DFT results

Calculations on As1 In6 N4 P1 (space group P3m1, trigonal) with PET-OMAD-S (machine-learned potential) yield a lowest zone-centre optic mode frequency (negative when imaginary) of 32.47 cm^-1.
With DFT (PBEsol), we obtain for CdSiP2 chalcopyrite (under 2 GPa pressure) a lowest zone-centre optic mode frequency (negative when imaginary) of 60.15 cm^-1, a directionally averaged lattice thermal conductivity κ_L at room temperature of 11.93 W/(m K), a κ_L perpendicular to c at room temperature of 12.48 W/(m K), a lattice contribution to the c-axis thermal conductivity at room temperature of 10.82 W/(m K) and an average κ_L at room temperature (isotopically pure) of 12.28 W/(m K). When CdSiP2 (I-42d) at ambient pressure is measured, the thermal conductivity is 13.6 W/(m K) (295 K).
Calculations on PdCoO2 delafossite with vdW-DF2 yield a lowest zone-centre optic mode frequency (negative when imaginary) of 146.8 cm^-1.
Calculations on ordered Cd0.375Zn0.625S0.625Se0.375 (space group P3m1, trigonal) (using the Mg3Zn5S5Se3 cell parameters) with DFT (PBEsol) yield a lowest zone-centre optic mode frequency (negative when imaginary) of 22.21 cm^-1.
With r2SCAN meta-GGA, we obtain for WZ GaAs a lowest zone-centre optic mode frequency (negative when imaginary) of 60.83 cm^-1.
Calculations on MoO3-II (space group P21/m, monoclinic) with rVV10 yield a lowest zone-centre optic mode frequency (negative when imaginary) of 92.10 cm^-1.
With PET-OMAD-S (machine-learned potential), we obtain for Zn2Y2Cu2As3P (space group Cm) (+1% biaxial strain in the (001) plane) a lowest zone-centre optic mode frequency (negative when imaginary) of 59.65 cm^-1.
With DFT (PBEsol), we obtain for Al1 Cd1 P1 Se1 (space group R3m, rhombohedral) a lowest zone-centre optic mode frequency (negative when imaginary) of 60.02 cm^-1.
With DFT (PBEsol), we obtain for Ca1 Sb1 Sc1 (space group P4/nmm, tetragonal) a lowest zone-centre optic mode frequency (negative when imaginary) of 83.64 cm^-1.
With DFT (PBEsol), we obtain for MnRh2Si (space group Fm-3m) a lowest zone-centre optic mode frequency (negative when imaginary) of 175.2 cm^-1.
With vdW-DF-cx, we obtain for NaGaH4 (space group F-43m) a lowest zone-centre optic mode frequency (negative when imaginary) of -381.3 cm^-1.
Calculations on Bi1 Ir1 Ti6 (space group Pm-3, cubic) ((001)-plane biaxial strain: +1.5%, cell clamped out of plane) with r2SCAN meta-GGA yield a lowest zone-centre optic mode frequency (negative when imaginary) of 90.09 cm^-1.
Calculations on Al2 Ba1 Pt2 (space group I4/mmm, tetragonal) with SevenNet-0 (machine-learned potential) yield a lowest zone-centre optic mode frequency (negative when imaginary) of 59.07 cm^-1.
Calculations on 3R-GaSe (applied [11-20]–[1-100] shear of +3%) with HSE06+D3 yield a lowest zone-centre optic mode frequency (negative when imaginary) of 57.54 cm^-1.
Calculations on ScCoC2 (space group Amm2) with PET-OMAD-S (machine-learned potential) yield a lowest zone-centre optic mode frequency (negative when imaginary) of 228.0 cm^-1.
Calculations on NbCdGa2 (space group P4/mmm) with r2SCAN meta-GGA yield a lowest zone-centre optic mode frequency (negative when imaginary) of 118.2 cm^-1.
Calculations on Ge6 O8 Si1 (space group F-43m, cubic) with r2SCAN meta-GGA yield a lowest zone-centre optic mode frequency (negative when imaginary) of -157.1 cm^-1.
With SevenNet-0 (machine-learned potential), we obtain for Co2 Fe1 (space group C2/c, monoclinic) (+2.4% [010] uniaxial strain, lateral dimensions fixed) a lowest zone-centre optic mode frequency (negative when imaginary) of 109.5 cm^-1.
With PET-OMat-S (machine-learned potential), we obtain for Ba2LaRuO6 (space group P-1) (remark: not the ground state) a lowest zone-centre optic mode frequency (negative when imaginary) of 35.72 cm^-1.
Calculations on N1 Sc1 (space group P-6m2, hexagonal) with DFT (PBEsol) yield a lowest zone-centre optic mode frequency (negative when imaginary) of -168.9 cm^-1.
With optB88-vdW, we obtain for Pt1 Te1 (space group R-3m, rhombohedral) ((0001)-plane biaxial strain: +1.6%, cell clamped out of plane) a lowest zone-centre optic mode frequency (negative when imaginary) of 81.77 cm^-1.
With HSE06 hybrid DFT, we obtain for Ba2ScBiO6 (space group R-3) (remark: doubtful) a lowest zone-centre optic mode frequency (negative when imaginary) of 27.89 cm^-1.
Calculations on B1 Ca3 O3 Sb1 (space group P63/mmc, hexagonal) with MACE-MPA-0+D3(BJ) (machine-learned potential) yield a lowest zone-centre optic mode frequency (negative when imaginary) of 72.90 cm^-1.
Calculations on thortveitite-type Sc2Ge2O7 (space group C2/m) (+1.5% biaxial strain in the (100) plane) with MACE-MPA-0+D3(BJ) (machine-learned potential) yield a lowest zone-centre optic mode frequency (negative when imaginary) of -57.82 cm^-1.
With r2SCAN meta-GGA, we obtain for Ag1 Br2 Cl4 Fr2 Y1 (space group I4/mmm, tetragonal) a lowest zone-centre optic mode frequency (negative when imaginary) of 22.51 cm^-1, a mean high-frequency relative permittivity of 3.164, a directionally averaged long-wavelength refractive index of 1.779 and an extraordinary minus ordinary refractive index of 0.041.
Calculations on CuSnS3 (space group R-3) with rVV10 yield a lowest zone-centre optic mode frequency (negative when imaginary) of 54.08 cm^-1.
With rVV10, we obtain for Cl3 Si1 (space group R-3, rhombohedral) (under 4 GPa pressure) a lowest zone-centre optic mode frequency (negative when imaginary) of 56.23 cm^-1.
Calculations on ZrNbSn2Sb2 (space group P4mm) (on the lattice of ZrNbGe2Sb2) with r2SCAN meta-GGA yield a lowest zone-centre optic mode frequency (negative when imaginary) of 98.68 cm^-1.
With HSE06 hybrid DFT, we obtain for F6 Fe1 Li1 (space group P312, trigonal) (using the LiRuF6 cell parameters) a lowest zone-centre optic mode frequency (negative when imaginary) of -49.62 cm^-1.
Calculations on S8 Sn2 W1 Zr1 (space group C2/m, monoclinic) with r2SCAN meta-GGA yield a lowest zone-centre optic mode frequency (negative when imaginary) of -64.67 cm^-1.
With r2SCAN meta-GGA, we obtain for Al1 Pb1 Pt1 (space group F-43m, cubic) a lowest zone-centre optic mode frequency (negative when imaginary) of 133.1 cm^-1.
With MACE-MPA-0 (machine-learned potential), we obtain for Pd3TeS3Se2 (space group Cm) a lowest zone-centre optic mode frequency (negative when imaginary) of 60.37 cm^-1.